formula & space group & case & method & remark & result & observed \\
\hline
ScV₄Al₈ & I4/mmm & neutral Al vacancy (Vac_Al) (12-fold site), 26-atom supercell & PBEsol & - & density of states within about 0.4 eV of the Fermi level 0.816 states/eV per atom & - \\
Ti₃AgCu₄ & Pmm2 & Ag-site Ni (NiAg), 1 in every 4 substituted & r2SCAN & - & density of states within about 0.4 eV of the Fermi level 0.768 states/eV per atom & - \\
TaSiP & P4/nmm & (100) surface, 5.1 Å film & r2SCAN & - & density of states within about 0.2 eV of the Fermi level 0.754 states/eV per atom & - \\
Ru₂CoCuAl₂ & P4/mmm & (110) surface, 6.1 Å thick film & HSE06 & doubtful & work function 4.5 eV & - \\
LaTaN₂O & Pmc2₁ & (110) surface, 9.9 Å thick film & HISS & - & computed smallest direct gap 3.508 eV & bulk LaTaN2O (alloy, Imma): band gap = 2.0 eV (optical measurement) \\
LaMnFeSi₂ & I4̄m2 & (100) surface, 4.0 Å thick film & HSE06 & - & magnetic moment 1.3 μB/atom & - \\
V₅Ge & Cmmm & - & BLYP & doubtful: it includes the strain energy of another functional's geometry & formation energy -0.1 eV/atom & - \\
Mg₂GeSiN₄ & Pmn2₁ & Si-site Bi (BiSi), 1 in every 4 substituted & LDA & - & computed widest gap near the Fermi level 1.131 eV; computed gap between filled and empty levels 0.019 eV & - \\
Mg6FeO8 & Fm-3m & - & optB88-vdW & - & density of states within about 0.4 eV of the Fermi level 0.268 states/eV per atom; spin polarisation near the Fermi level -99.94 %; largest spin moment on one atom 1.724 μB & - \\
NaIrS₂ & R3̄m & neutral Na-on-Ir antisite defect (NaIr), 28-atom supercell & LDA & - & computed widest gap near the Fermi level 1.075 eV; computed gap between filled and empty levels 0.000 eV & - \\
Hf₂Zr₅C₇ & R3̄m & neutral Hf vacancy (VHf), 42-atom cell, chemical potentials of the pure elements & MACE-MPA-0 (machine-learned potential) & - & formation energy 8.0 eV & - \\
Ba₃ZrFe₂O₉ & P3̄m1 & Ba-site Ca (CaBa) (site 2 of 2), 1 in every 9 substituted & MS1 & doubtful: the cells may differ in a second way, such as a distortion that only some of them made, so their differences needn't come from the stated change & largest spin moment on one atom 3.924 μB & - \\
CsLiSeO₄ & F4̄3m & - & LDA & - & mean electronic relative permittivity 2.415; long-wavelength refractive index (mean over directions) 1.554; birefringence (extraordinary less ordinary index) 0.000 & - \\
Sr₂Ag₃In₆ & P6̄2m & (101̄0) surface, 21.9 Å thick film & HSE06 & doubtful & density of states within about 0.2 eV of the Fermi level 0.307 states/eV per atom & - \\
V₁₀Ge₇ & P3̄1m & - & r2SCAN & - & lattice constant a 7.358 Å; lattice constant c 5.015 Å & - \\
NiCu2 & P-3m1 & - & r2SCAN & - & density of states within about 0.2 eV of the Fermi level 0.567 states/eV per atom; mean Fermi velocity 5.004 10⁵ m/s & - \\
MgY₂Ag & Fm3̄m & neutral Mg-on-Ag antisite defect (MgAg), 32-atom supercell & r2SCAN & - & density of states within about 0.4 eV of the Fermi level 0.894 states/eV per atom & - \\
Zr8Al2C3N3 & P-3m1 & neutral Al vacancy, 48-atom cell, from the pure elements & MACE-MPA-0 (machine-learned potential) & - & formation energy 2.1 eV & - \\
Sr₂MgRhO₆ & I4/m & - & r2SCAN & not the ground state & density of states within about 0.4 eV of the Fermi level 0.283 states/eV per atom; spin polarisation near the Fermi level -32.42 %; largest spin moment on one atom 1.344 μB & - \\
TiGe₂ & P6₂22 & (112̄0) surface, 10.6 Å thick film & r2SCAN & - & computed band gap 0.0 eV & bulk TiGe2 (Fddd): band gap = 0 eV (metallic, no gap) \\
Sr2FeO3F & I4mm & neutral Sr vacancy (next to 4 F and 5 O), 28-atom cell & HSE06 & - & computed widest gap near the Fermi level 1.774 eV; computed gap between filled and empty levels 1.774 eV; net spin moment of the cell 2 μB; largest spin moment on one atom 3.950 μB & - \\
TaP & I4₁md & - & LDA & doubtful: it includes the strain energy of another functional's geometry & formation energy -1.0 eV/atom & - \\
Si₆GeSn₅ & Cm & - & r2SCAN & - & lattice constant a 11.63 Å; lattice constant b 4.142 Å; lattice constant c 13.93 Å & - \\
CaBiO2Cl & P21/m & (010) surface, 8.2 Å film & HSE06 & - & computed band gap 4.3 eV & - \\
CaRhSi & P4/nmm & (101) surface, 14.0 Å thick film & MACE-MPA-0 (machine-learned potential) & - & surface energy 1.0 J/m2 & - \\
ZnWO₄ & P2/c & Zn-site Si (SiZn), 1 in every 4 substituted & PBEsol & - & substitution energy 0.1 eV & - \\
CsLu₂Br₇ & Cmmm & - & HSE06 & - & volume 35 Å³/atom & - \\
K2AuP & Cmcm & Pb substituting for Au, 1 in 8 & HSE06 & - & computed widest gap near the Fermi level 0.510 eV; computed gap between filled and empty levels 0.000 eV & - \\
MgPb₃S₂SeTe & I4mm & - & PBEsol & - & electron effective mass 0.20 m_e & - \\
Zn₂SnGeAs₄ & I4̄ & (100) surface, 8.6 Å thick film & r2SCAN & - & computed band gap 0.3 eV & - \\
Pb₆S₅Te & P2/m & (110) surface, 11.0 Å thick film & r2SCAN & - & electron affinity 3.9 eV & - \\
TlBr₂I & P6₃/mmc & I-site Te (TeI), 1 in every 8 substituted & MACE-MPA-0 (machine-learned potential) & doubtful: it relaxed to a cell whose proportions differ from the given one's by over 8% & substitution energy 0.7 eV & - \\